DFT-HSE06 run on Cd₂Pb₄Se₃Te₃ [#8], P = 3 GPa finished: average volume per atom = 28.1 Å^3/atom
DFT-HSE06 run on Fe4CoPt3 [P4/mmm] finished: calculated band gap = 0.00 eV
DFT-PBEsol run on ε-iron monosilicide [#198], uniaxially strained by -1.5% along [110] finished: energy difference ΔE with respect to the unstrained lattice = 3.063 meV per atom, uniaxial tensile stress (negative in compression) = -5.919 GPa
DFT-r2SCAN run on Mg3Cd2HgTe6 [Cm], +3% uniaxial strain along [100] finished: average volume per atom = 34.9 Å^3/atom
SevenNet-l3i5 (machine-learned potential) run on Ga₂S₂Te [#109] finished: average volume per atom = 27.2 Å^3/atom
DFT-r2SCAN run on Zr6MnAu [Cmmm] finished: average volume per atom = 20.5 Å^3/atom
PET-OMat-S+D3(BJ) (machine-learned potential) run on tantalum diarsenide [#12], +1% isotropic strain within the (001) plane finished: energy difference ΔE with respect to the unstrained lattice = 3.256 meV per atom, average in-plane normal stress (+ tensile, − compressive) = 2.881 GPa
SCAN+rVV10 run on C₄Te₆ [#14], P = 4 GPa finished: average volume per atom = 22.7 Å^3/atom
DFT-r2SCAN run on KCoAu3C6N6 [P312] (remark: doubtful: the run may have ended in a false, metastable or unconverged electronic or spin state) finished: ΔE_f = 0.11 eV per atom
DFT-HSE06 run on InSc₃Zn₂ [#123] finished: electronic DOS in a window of about ±0.2 eV centered on the Fermi energy = 0.398 states/eV per atom
DFT-PBEsol run on F₆HgRb₂ [#225], uniaxially strained by +0.8% along [001] (remark: doubtful: the average over energy may be far from the value at the Fermi level itself, and can even change the other way) finished: electronic DOS in a window of about ±0.2 eV centered on the Fermi energy = 0.978 states/eV per atom
DFT-PBEsol run on Al₆As₃GaSb₄ [#160], +3% isotropic strain within the (0001) plane finished: average volume per atom = 27.6 Å^3/atom
DFT (LDA) run on wurtzite HgS [P63mc] finished: average volume per atom = 24.2 Å^3/atom; vs measured: HgS (F-43m): volume 25.05 Å³/atom (diffraction)
DFT-r2SCAN run on AuPbY [#194] finished: average volume per atom = 24.7 Å^3/atom; vs measured: AuPbY (F-43m): volume 25.39 Å³/atom (diffraction)
DFT-HSE06 run on scandium dioxide [#136] finished: average volume per atom = 12.6 Å^3/atom
DFT-HSE06 run on MgPb₂SeTe₂ [#71] finished: CBM effective mass = 0.24 m_0
HSE12 run on AgCu₂Sn₄ [#12] finished: electronic DOS in a window of about ±0.2 eV centered on the Fermi energy = 0.334 states/eV per atom
PET-OMat-S (machine-learned potential) run on CuK₅P₂ [#166] finished: lowest zone-center optical phonon frequency (negative if imaginary) = 56.64 cm^-1
DFT-r2SCAN run on Ti2Ta2Nb2C3 [C2/m], +1.5% biaxial strain in the (001) plane finished: maximum first-shell bond length around tantalum = 2.197 angstrom, perpendicular strain ε_⊥ along the (001) normal = -1.095 %
DFT-PBEsol run on Li₃NbS₂Se₂ [#9], Cc-type order, 67% pairs of dissimilar atoms finished: average volume per atom = 28.7 Å^3/atom
SG4 run on C₂H₈CdI₂N₄Se₂ [#14] finished: m_h* (harmonic average over directions) = 2.384 m_0
TASK run on pyrite platinum dinitride, -1.6% isotropic strain within the (001) plane (remark: doubtful) finished: CBM effective mass = 0.52 m_0
DFT-r2SCAN run on W2Si3C5 [Imm2] finished: average volume per atom = 11.5 Å^3/atom
DFT-HSE06 run on GeMn₄SiV₂ [#123] finished: calculated band gap = 0.00 eV